DFT results

r2SCAN meta-GGA predicts that PbPoS3 (Pnma, no. 62) has a total magnetic moment per atom of 0.00 Bohr magnetons per atom. r2SCAN meta-GGA predicts that LiEuTi2O6 (R3, no. 146) has a volume per atom of 12.2 Å³/atom. r2SCAN+rVV10 gives AuGaSe2 (Ibam, no. 72) a mass per unit volume of 7.36 g cm⁻³, an energy relative to competing phases of -1 meV atom⁻¹ and an atomization energy per atom of 3.52 eV atom⁻¹. r2SCAN meta-GGA predicts that BaPd2As2 (P4/nmm) has an enthalpy of formation of -0.84 eV atom⁻¹. r2SCAN meta-GGA gives BaPdAgPb2 (Cmce, no. 64) (spin-restricted) a volume per atom of 27.3 Å³/atom. r2SCAN meta-GGA gives CsNaH2 (C2/c) a mass per unit volume of 2.67 g cm⁻³ and an atomization energy per atom of 1.85 eV atom⁻¹. HSE06 hybrid DFT predicts that Hf11Ge5O32 (P2, no. 3) has a total magnetic moment per atom of 0.00 Bohr magnetons per atom. PBEsol+Gutzwiller predicts that KTiO2 (R-3m, no. 166) has a ratio of the Gutzwiller effective mass to the band mass of 1.14, a γ per f.u. (Gutzwiller) of 8.2 mJ/(mol K²) and a √⟨m_z²⟩ on the most magnetic site (DFT+Gutzwiller) of 1.32 μB. r2SCAN meta-GGA gives Ta4WPt2Ge (I4/mcm, no. 140) a volume per atom of 16.6 Å³/atom. r2SCAN meta-GGA gives SrCO3 (P2_13, no. 198) a volume per atom of 14.4 Å³/atom. In the lab, SrCO3 (Pnma) shows a volume of 12.76 Å³/atom (diffraction). r2SCAN meta-GGA predicts that CrPSe3 (Cmc21) has a volume per atom of 23.2 Å³/atom. r2SCAN meta-GGA predicts that Co6H (C2/m, no. 12) has a largest atomic magnetic moment of 1.84 μB, a μ_0M_s of 1.89 T, an absolute spin polarisation at the Fermi level of 64 % and an energy by which FM order is favored over the best competing order of 212 meV per magnetic atom. HSE06 hybrid DFT predicts that LiAl(SO4)2 (C2/m, no. 12) has a calculated minimum vertical gap between the valence and conduction bands of 8.09 eV and a mass per unit volume of 2.70 g cm⁻³. r2SCAN+rVV10 gives Ba2PbI6 (P-62m) a total magnetic moment per atom of 0.00 Bohr magnetons per atom. r2SCAN meta-GGA gives RhSbS (P2_13, no. 198) an enthalpy of formation of -0.68 eV atom⁻¹. r2SCAN+rVV10 predicts that K2CdO2 (Pbcn, no. 60) has a total magnetic moment per atom of 0.00 Bohr magnetons per atom. DFT (PBE) gives Mg9S8F2 (P-4m2, no. 115) a mass per unit volume of 2.49 g cm⁻³, an energy relative to competing phases of 39 meV atom⁻¹ and an atomization energy per atom of 3.85 eV atom⁻¹. r2SCAN meta-GGA predicts that KBiP2S6 (P2_1, no. 4) has a mass per unit volume of 3.32 g cm⁻³, an energy relative to competing phases of -17 meV atom⁻¹ and an atomization energy per atom of 3.39 eV atom⁻¹. r2SCAN meta-GGA gives YFe2GeSi (I4mm, no. 107) a total magnetic moment per atom of 1.03 Bohr magnetons per atom. r2SCAN+rVV10 gives KCuF4 (Pnma) a calculated energy band gap of 1.26 eV. HSE06 hybrid DFT predicts that cubic antiperovskite K3OBr has a calculated energy band gap of 2.15 eV. r2SCAN with spin-orbit coupling predicts that OsInGa2 (Pmn2_1, no. 31) has a r²SCAN-calculated overall uniaxial share of spin polarisation at the conduction band edge of 61 % and a valence-band-edge valley splitting calculated with r²SCAN of 0.000 meV. r2SCAN+U gives Mn3CrO8 (P1) a total magnetic moment per atom of 0.00 Bohr magnetons per atom. PBEsol against the same structure predicts that pyrochlore Y2Ti2O7 (Fd-3m, no. 227) (compare: structure) has a relative energy ΔE_PBEsol referenced to the lower-energy structure reported for the trial of 17 meV atom⁻¹.